{"formula": "AgFeZn2F7", "sg": "Imma", "xc": "PBE+U", "volume [Å³/atom]": 13}
{"formula": "InGaAsSb", "sg": "Pm, No. 6", "case": "biaxially strained by -4.5% in the (010) plane", "xc": "DFT-PBEsol", "energy relative to the unstrained cell [meV/atom]": 37.76, "mean in-plane stress, positive in tension [GPa]": -4.746}
{"formula": "ordered InAs0.5Sb0.5", "sg": "Cm, No. 8", "xc": "DFT-PBEsol", "mean distance from the In site to its 6 nearest neighbours [Å]": 3.014}
{"formula": "YScSi2O7", "sg": "C2, No. 5", "xc": "DFT-r2SCAN", "remark": "doubtful", "hole mass (harmonic mean over directions) [m_e]": 2.328}
{"formula": "PAsO4", "sg": "Pnma, No. 62", "case": "biaxially strained by -2.4% in the (001) plane, cell otherwise fixed", "xc": "PBE+D3(BJ)", "remark": "without LO-TO splitting", "highest zone-center phonon [cm-1]": 1214}
{"formula": "ordered Sn0.5Ge0.5S2", "sg": "P-3m1, No. 164", "xc": "DFT (LDA)", "bulk modulus [GPa]": 44}
{"formula": "HfZr2SnO8", "sg": "Amm2, No. 38", "xc": "DFT (LDA)", "electron effective mass [m_e]": 0.54}
{"formula": "D022 HfAl3", "sg": "I4/mmm, No. 139", "xc": "MACE-MPA-0 (machine-learned potential)", "volume [Å³/atom]": 17}
{"formula": "KSn2AsBr2", "sg": "P-6m2, No. 187", "xc": "DFT-r2SCAN", "volume [Å³/atom]": 31}
{"formula": "SiC", "sg": "Imm2", "case": "-3% biaxial strain in the (001) plane", "xc": "GFN1-xTB (tight binding)", "calculated band gap [eV]": 0.6, "lab value": "unstrained SiC (6H, P63mc): band gap 3.02 eV (298 K)"}
{"formula": "RuCoSn2", "sg": "P21, No. 4", "case": "biaxially strained by +1% in the (010) plane", "xc": "DFT-PBE", "volume [Å³/atom]": 17}
{"formula": "B1 InN", "case": "at a pressure of 10 GPa", "xc": "DFT-PBE", "volume [Å³/atom]": 12, "lab value": "InN (P63mc) at ambient pressure: volume 15.39 Å³/atom (diffraction)"}
{"formula": "Hf3Si3N8", "sg": "R3, No. 146", "xc": "GLLB-SC", "hole mass (harmonic mean over directions) [m_e]": 1.837}
{"formula": "KSn2Br5", "sg": "I4/mcm", "xc": "DFT-PBEsol", "volume [Å³/atom]": 31}
{"formula": "spinel MnFe2O4", "sg": "Fd-3m", "xc": "PBE+U", "magnetic moment [μB/atom]": 0.7, "lab value": "saturation moment per atom 0.714 μB (spinel, 0 K)"}
{"formula": "ordered MgS0.25Se0.75", "sg": "R3m, No. 160", "xc": "MACE-MPA-0 (machine-learned potential)", "formation energy [eV/atom]": -1.3}